DFT results

[vdW-DF-C09] NaPF6 (Fm-3m), +4.5% biaxial strain in the (001) plane: volume = 15.5 Å³/atom; vs experiment: unstrained NaPF6 (Fm-3m): volume 13.79 Å³/atom (diffraction)
[PBE0@PBE] calcite calcium carbonate: theoretical band gap = 8.01 eV